First-principles data

HSE06@PBE predicts that monoclinic Mo2 S6 W1 (Cm, #8) (+1.5% uniaxial strain along [010], other dimensions held) (remark: doubtful: the k-points may have missed a band edge, or a crossing of bands) has a calculated band gap of 1.31 eV.
r2SCAN+rVV10 gives orthorhombic Ga1 In2 Se1 Te2 (Immm, #71) a calculated band gap of 0.00 eV.
PBEsol predicts that α-CsCl (Pm-3m) (-1% biaxial strain in the (111) plane) has a calculated band gap of 5.21 eV. In experiments on unstrained CsCl (Pm-3m), the band gap is 8.3 eV.
LAK gives orthorhombic Br2 I1 Na1 O2 (Cmcm, #63) a calculated band gap of 2.56 eV.
HSE06 gives hexagonal Ge1 Ti1 (P6<sub>3</sub>mc, #186) (on the lattice of SnGe) a calculated band gap of 1.09 eV.
PBE gives tetragonal O9 Sr3 Ti2 Zr1 (P4/mmm, #123) a calculated band gap of 1.78 eV.
SCAN gives FePtNi6 (Pmm2) a calculated band gap of 0.00 eV.
LDA gives orthorhombic Co1 Mn2 Ni1 (Pmmm, #47) (-1% biaxial strain in the (001) plane) a calculated band gap of 0.00 eV.
PBEsol predicts that rhombohedral Al1 In4 P2 Sb3 (R3m, #160) (+2.25% biaxial strain in the (0001) plane) has a calculated band gap of 0.00 eV.
PBE predicts that Li2CdSnSi2 (R3m) has a calculated band gap of 0.00 eV.
HSE06 gives orthorhombic ordered Sn<sub>0.75</sub>Si<sub>0.25</sub>O<sub>2</sub> (Cmmm, #65) a calculated band gap of 3.09 eV.
HSE06@PBE gives trigonal ordered InSe<sub>0.625</sub>S<sub>0.375</sub> (P3m1, #156) a calculated band gap of 1.19 eV.
HSE06 gives a freestanding sheet of Ge1 S4 Sb2 (remark: doubtful: the step to a band edge, which was taken from another method's bands, may not hold here) a calculated band gap of 0.56 eV.
HSE06 predicts that 2H-gallium monosulfide has a calculated band gap of 2.27 eV. In experiments on it, the band gap is 2.62 eV (beta, hexagonal layered, single crystal, 10 K, optical transmission).
rev-vdW-DF2 gives orthorhombic Au1 Bi1 H4 (Cmmm, #65) (at 1 GPa) a calculated band gap of 0.00 eV.
PBE0 predicts that orthorhombic Ba1 Ge2 Hf1 O7 (Imma, #74) has a calculated band gap of 4.66 eV.